AlNi$_7$ (Fm$\bar{3}$m) | r²SCAN | lattice parameter along the a axis 7.008 Å
PdAu5In2 (Pbam), Ag substituting for In, 1 in 8 | r²SCAN | lattice parameter along the a axis 5.879 Å | lattice parameter b 11.65 Å | lattice parameter c 4.165 Å | average distance from the dopant site to its 12 nearest neighbors 2.922 Å | atomic volume change ΔΩ/Ω$_0$ -0.633 %
In$_2$TeS$_4$ (I4/m) | r²SCAN | lattice parameter along the a axis 7.421 Å | lattice parameter c 6.797 Å
NbTi$_3$C$_2$N$_2$ (Pm), substitutional W on the Nb site (W$_{\mathrm{Nb}}$) (next to 4 C and 2 N), 1 out of 4 | r²SCAN | lattice parameter along the a axis 6.113 Å | lattice parameter b 4.311 Å | lattice parameter c 6.836 Å | average distance from the dopant site to its 6 nearest neighbors 2.150 Å | atomic volume change ΔΩ/Ω$_0$ -0.601 %
PdRhHf$_4$ (Cmmm) | r²SCAN | lattice parameter along the a axis 4.629 Å | lattice parameter b 10.61 Å | lattice parameter c 4.625 Å | ρ$_{calc}$ 13.51 g cm⁻³ | ⟨d$_{NN}$⟩ 2.844 Å | closest atom–atom distance 2.841 Å
WV$_3$ (Immm) | r²SCAN | lattice parameter along the a axis 3.043 Å | lattice parameter b 4.307 Å | lattice parameter c 8.525 Å | ρ$_{calc}$ 10.01 g cm⁻³ | ⟨d$_{NN}$⟩ 2.613 Å | average nearest-neighbor distance around V (CN = 8) 2.630 Å
AuMoV$_2$ (P4/nmm) | r²SCAN | lattice parameter along the a axis 3.097 Å | lattice parameter c 12.40 Å | ρ$_{calc}$ 11.02 g cm⁻³ | ⟨d$_{NN}$⟩ 2.640 Å | closest atom–atom distance 2.607 Å
2H-TaS2 (P63/mmc), Bi substituting for Ta, 25% Bi | r²SCAN+D3(BJ) | lattice parameter along the a axis 3.389 Å | lattice parameter c 12.36 Å | average distance from the dopant site to its 6 nearest neighbors 2.696 Å | atomic volume change ΔΩ/Ω$_0$ 6.545 %
rock-salt ScS, substitutional B on the S site (B$_{\mathrm{S}}$), x_B = 6.25% | r²SCAN | lattice parameter along the a axis 5.200 Å | average distance from the dopant site to its 6 nearest neighbors 2.397 Å | atomic volume change ΔΩ/Ω$_0$ -0.482 %
Al$_4$ZnAs$_4$Se (R3m) | HSE06 | lattice parameter along the a axis 4.021 Å | lattice parameter c 49.25 Å | ρ$_{calc}$ 3.988 g cm⁻³ | ⟨d$_{NN}$⟩ 2.441 Å | closest atom–atom distance 2.416 Å
Cd$_5$MgS$_5$Se (P3m1) | r²SCAN | lattice parameter along the a axis 4.169 Å | lattice parameter c 20.32 Å
TmAl3B4O12 (R32) | PBEsol | lattice parameter along the a axis 9.288 Å | lattice parameter c 7.211 Å; vs experimental value: a = 9.274, c = 7.218 Å (293 K, diffraction)
Sb$_3$AsSe$_6$ (P2$_1$/m), substitutional Sn on the As site (Sn$_{\mathrm{As}}$), 1 out of 4 | r²SCAN+D3(BJ) | lattice parameter along the a axis 11.82 Å | lattice parameter b 3.927 Å | lattice parameter c 12.54 Å | average distance from the dopant site to its 3 nearest neighbors 2.848 Å | atomic volume change ΔΩ/Ω$_0$ 0.251 %
Sn$_4$Si$_4$CGe$_7$ (P1), substitutional In on the Si site (In$_{\mathrm{Si}}$) (site 4 of 4), 1 out of 8 | r²SCAN | lattice parameter along the a axis 3.986 Å | lattice parameter b 7.047 Å | lattice parameter c 13.96 Å | average nearest-neighbor distance at the doped site 2.244 Å | atomic volume change ΔΩ/Ω$_0$ 1.769 %
CuPdO$_2$ (R$\bar{3}$m) | r²SCAN (remark: doubtful: a missing or small moment may come from starting with too little spin, or none) | lattice parameter along the a axis 2.928 Å | lattice parameter c 17.92 Å | ρ$_{calc}$ 7.563 g cm⁻³ | ⟨d$_{NN}$⟩ 1.960 Å | average nearest-neighbor distance around Cu (CN = 6) 1.982 Å
ZrMgN$_2$ (I4$_1$/amd) | HSE06 | lattice parameter along the a axis 4.440 Å | lattice parameter c 9.201 Å | ρ$_{calc}$ 5.256 g cm⁻³ | ⟨d$_{NN}$⟩ 2.206 Å | closest atom–atom distance 2.201 Å
Bi$_{10}$Te$_3$ (R$\bar{3}$m) | r²SCAN+D3(BJ) | lattice parameter along the a axis 4.482 Å | lattice parameter c 78.84 Å
AlGa$_3$Cu$_4$Sc$_2$ (P$\bar{4}$m2) | r²SCAN | lattice parameter along the a axis 3.899 Å | lattice parameter c 10.31 Å
Al$_8$C$_3$N$_4$ (R$\bar{3}$m) | r²SCAN | lattice parameter along the a axis 3.213 Å | lattice parameter c 55.38 Å; vs experimental value: a = 3.211, c = 55.07 Å (diffraction)
ZnBeSe$_2$ (Pna2$_1$), substitutional Cl on the Se site (Cl$_{\mathrm{Se}}$) (site 1 of 2), 1 out of 16 | HSE06 | lattice parameter along the a axis 6.525 Å | lattice parameter b 7.725 Å | lattice parameter c 6.325 Å | average distance from the dopant site to its 4 nearest neighbors 2.458 Å | atomic volume change ΔΩ/Ω$_0$ 0.238 %
PtNaRbAs$_2$ (Cmcm) | r²SCAN | lattice parameter along the a axis 6.629 Å | lattice parameter b 12.62 Å | lattice parameter c 6.193 Å
Au (Im$\bar{3}$m), As substitutional (As$_{\mathrm{Au}}$), 1 out of 32 | PBEsol | lattice parameter along the a axis 3.246 Å | average distance from the dopant site to its 8 nearest neighbors 2.788 Å | atomic volume change ΔΩ/Ω$_0$ 0.175 %
ramsdellite TiO$_2$ (Pnma), substitutional Cr on the Ti site (Cr$_{\mathrm{Ti}}$), 1 out of 8 | HSE06 | lattice parameter along the a axis 9.394 Å | lattice parameter b 2.951 Å | lattice parameter c 4.867 Å | average distance from the dopant site to its 6 nearest neighbors 1.913 Å | atomic volume change ΔΩ/Ω$_0$ -0.983 %
Al$_3$Ga$_2$O$_8$ (C2/m), substitutional P on the O site (P$_{\mathrm{O}}$) (site 1 of 3), 1 out of 16 | r²SCAN | lattice parameter along the a axis 10.76 Å | lattice parameter b 5.809 Å | lattice parameter c 4.906 Å | average distance from the dopant site to its 4 nearest neighbors 2.014 Å | atomic volume change ΔΩ/Ω$_0$ 11.60 %
Ga$_2$TiZr$_2$ (P4/mbm) | PBEsol | lattice parameter along the a axis 7.007 Å | lattice parameter c 3.745 Å | ρ$_{calc}$ 6.678 g cm⁻³ | ⟨d$_{NN}$⟩ 2.643 Å | closest atom–atom distance 2.516 Å
Al$_7$P$_6$Sb (R3), substitutional Si on the P site (Si$_{\mathrm{P}}$) (site 2 of 2), 1 out of 24 | r²SCAN | lattice parameter along the a axis 10.41 Å | lattice parameter c 9.685 Å | average distance from the dopant site to its 4 nearest neighbors 2.434 Å | atomic volume change ΔΩ/Ω$_0$ 0.459 %
MnRb$_2$Se$_2$ (Ibam) | HSE06 (remark: not the ground state) | lattice parameter along the a axis 7.369 Å | lattice parameter b 13.80 Å | lattice parameter c 6.702 Å; vs experimental value: a = 7.352, b = 13.711, c = 6.574 Å (diffraction, on the paper's own axes)
Zn$_6$Cu$_5$Pd (Cmmm) | r²SCAN | lattice parameter along the a axis 3.838 Å | lattice parameter b 11.55 Å | lattice parameter c 6.899 Å
HfTiNbN3 (P3m1) | r²SCAN | lattice parameter along the a axis 3.113 Å | lattice parameter c 7.607 Å
PdSe$_2$O$_5$ (C2/c), substitutional Ag on the Pd site (Ag$_{\mathrm{Pd}}$), 1 out of 4 | r²SCAN+rVV10 | lattice parameter along the a axis 12.25 Å | lattice parameter b 5.575 Å | lattice parameter c 7.142 Å | average distance from the dopant site to its 4 nearest neighbors 2.139 Å | atomic volume change ΔΩ/Ω$_0$ 0.795 %
Sn$_3$Ge$_2$Si$_2$ (P1), substitutional Al on the Si site (Al$_{\mathrm{Si}}$) (next to 3 Ge and 1 Si), 1 out of 8 | r²SCAN | lattice parameter along the a axis 4.197 Å | lattice parameter b 9.534 Å | lattice parameter c 10.41 Å | average distance from the dopant site to its 4 nearest neighbors 2.499 Å | atomic volume change ΔΩ/Ω$_0$ 0.431 %
Nb$_5$B$_2$P (I4/mcm), substitutional Se on the P site (Se$_{\mathrm{P}}$), x_Se = 25% | r²SCAN | lattice parameter along the a axis 6.217 Å | lattice parameter c 11.56 Å | average distance from the dopant site to its 10 nearest neighbors 2.718 Å | atomic volume change ΔΩ/Ω$_0$ 0.657 %